r2SCAN shifted to the HSE06 gap run on Ba2P2TeO9 [P-1, No. 2] finished: onset of direct absorption at 1 per μm = 5.31 eV, calculated onset above band gap = 0.15 eV, onset of direct absorption at 10 per μm = 5.91 eV, direct absorption at 589 nm = 0.00 per μm, efficiency of an ideal solar cell 0.5 μm thick by direct absorption = 0.0 %
r2SCAN+rVV10 run on Rb2PtSb2 [Cmcm] finished: mean Bader basin volume (Rb) = 30.2 Å³, mean Bader basin volume (Pt) = 27.6 Å³, mean Bader basin volume (Sb) = 43.3 Å³
r²SCAN run on Mn-Rh-Zn compound MnRh6Zn [P4/mmm, No. 123] finished: mean Bader charge (Mn) = 0.92 e, mean Bader charge (Rh) = -0.24 e, mean Bader charge (Zn) = 0.55 e
r2SCAN+U run on strontium iron zirconium oxide (Sr2FeZrO6) [P4/mmm, No. 123] finished: electrons per atom (filled shells, Fe 3d) = 5.6, band centre from the Fermi level (filled shells, Fe 3d) = -6.27 eV, electrons per atom (filled shells, Zr 4d) = 1.8, band centre from the Fermi level (filled shells, Zr 4d) = -3.74 eV, electrons per atom (filled shells, O 2p) = 5.1, band centre from the Fermi level (filled shells, O 2p) = -2.60 eV
r2SCAN+rVV10 run on Cs6OCl4 [R-3c, No. 167] finished: volume = 37.4 Å³/atom; vs expt.: volume 38.18 Å³/atom (diffraction)
r²SCAN run on Y-Cu-Al compound Y3CuAl3 [C2/m, No. 12] finished: magnetisation = 0.043 T, spin polarisation at Fermi level = 13 %
r2SCAN+rVV10 shifted to the HSE06 gap run on cesium lithium barium bromide (CsLi2BaBr5) [P4/mmm, No. 123] finished: refractive index at 589 nm (across c) = 1.79, refractive index at 589 nm (along c) = 1.78
r2SCAN+rVV10 run on C15H15Br2Cu2N3O3 [P-1, No. 2] finished: formation energy = -0.18 eV/atom
r²SCAN run on strontium rhodium germanide (SrRhGe3) [I4mm, No. 107] finished: wavelength (dip in reflectance) = 500 nm, reflectance (dip in reflectance) = 41 %
r²SCAN run on LaScNi2 [R-3m] finished: plasma frequency = 3.90 eV, rms Fermi velocity = 3.87 ×10⁵ m/s, resistivity times mean free path = 13.0 ×10⁻¹⁶ Ω m², lowest plasma frequency = 3.37 eV, highest plasma frequency = 4.14 eV, resistivity times mean free path along best axis = 11.8 ×10⁻¹⁶ Ω m²
HSE run on Ni2InSeS2 [Cc, No. 9] finished: calculated band gap = 1.36 eV
r²SCAN run on Ca2Ni4GeP3 [P-4m2, No. 115] finished: volume = 14.6 Å³/atom
HSE run on thallium calcium vanadium fluoride (TlCaVF6) [Imma, No. 74] finished: sizes of the largest moments within atomic spheres (V) = 1.52 μB
r²SCAN run on TiVCAs [P-3m1] finished: electrons per atom (filled shells, As 4s) = 1.6, band centre from the Fermi level (filled shells, As 4s) = -11.70 eV, electrons per atom (filled shells, As 4p) = 3.7, band centre from the Fermi level (filled shells, As 4p) = -3.90 eV
r2SCAN+rVV10 run on rubidium potassium indium chloride (RbKIn2Cl8) [I-4, No. 82] finished: mean Bader charge (Rb) = 0.87 e, mean Bader charge (K) = 0.88 e, mean Bader charge (In) = 1.71 e, mean Bader charge (Cl) = -0.65 e
r²SCAN run on Zr4Rh7Ga6 [Im-3m] finished: reflectance (450 nm) = 55 %, reflectance (550 nm) = 60 %, reflectance (633 nm) = 53 %, reflectance (650 nm) = 53 %